Simulation summary

compound  symmetry  case  theory  remark  result  experimental value
antiperovskite InLa₃N  Pm3̄m  -  r2SCAN meta-GGA  -  density 6.67 g/cm³; cohesive energy 4.83 eV/atom; states at Fermi level 0.44 per eV per atom  density 6.821 g/cm³ (cubic, calculated from X-ray lattice parameter)
vysotskite (PdS)  -  -  r²SCAN+rVV10  -  volume 17.2 Å³ per atom  volume 17.07 Å³/atom (diffraction)
orthorhombic GaInO₃  Pna2₁  -  HSE06 hybrid DFT  -  formation energy -1.76 eV per atom  -
rhombohedral ordered In₀.₅Al₀.₅As  R3m  -  optB86b-vdW  -  density 4.70 g/cm³; energy above competing phases 27 meV/atom  -
rhombohedral Be₃CuTa₂  R3̄m  -  r2SCAN meta-GGA  -  theoretical band gap 0.00 eV  -
orthorhombic B₂MnSc  Pnma  spin polarization neglected  r2SCAN meta-GGA  -  volume 10.2 Å³ per atom  -
orthorhombic Cl₅CsLi₃Na  Pmc2₁  -  r2SCAN meta-GGA  -  hydrostatic piezoelectric coefficient 0.0 pC/N; least principal strain coefficient in a field along the polar axis -2.2 pC/N; largest piezoelectric shear coefficient 7.8 pC/N; largest coupling of a shear thickness vibration 1.1 %  -
cubic ReTc₂Ti  Fm3̄m  -  r2SCAN meta-GGA  -  density 12.22 g/cm³; energy above competing phases 24 meV/atom; cohesive energy 6.51 eV/atom; states at Fermi level 0.68 per eV per atom  -
YSb3  Pm-3m  -  r2SCAN meta-GGA  -  density 7.00 g/cm³; energy above competing phases 318 meV/atom; cohesive energy 3.32 eV/atom; states at Fermi level 0.58 per eV per atom  -
hexagonal NaPSr  P6̄2m  -  r2SCAN meta-GGA  -  static permittivity behind the polarons 15.8  -
orthorhombic B₄BeTi  Immm  -  r2SCAN meta-GGA  -  highest vibration at Γ, without the longitudinal shift 933 cm⁻¹; lowest optical vibration -180 cm⁻¹  -
tetragonal Au₂O₁₂S₃  I4₁/a  -  r²SCAN+rVV10  -  formation energy -0.90 eV per atom  -
trigonal F₆HfNa₂  P3̄m1  -  r2SCAN meta-GGA  without LO-TO splitting  highest zone-center phonon frequency 618 cm⁻¹  -
hexagonal GaPtTh  P6̄2m  -  DFT (PBEsol)  -  volume 20.7 Å³ per atom  -
monoclinic Ca₄Ge₄In₃  C2/m  -  r2SCAN meta-GGA  -  density 4.92 g/cm³; energy above competing phases 24 meV/atom; cohesive energy 3.41 eV/atom; states at Fermi level 0.26 per eV per atom  -
zinc-blende CdSe  F-43m  -  HSE06 hybrid DFT  -  theoretical least direct gap 1.52 eV  band gap 1.7 eV (zincblende, 300 K)